First-principles data

compound, space group, case, functional, remark, result, observed
trigonal copper indium oxide, P3m1, -, PBEsol, -, cell volume per atom 13.6 A^3/atom, CuInO2 (R-3m): volume = 13.60 Å³/atom (diffraction)
orthorhombic ZnSiN2, Pna21, at 5 GPa, LAK, doubtful: it includes the strain energy of another functional's geometry, enthalpy difference with respect to the R3m structure -365.0 meV/atom, -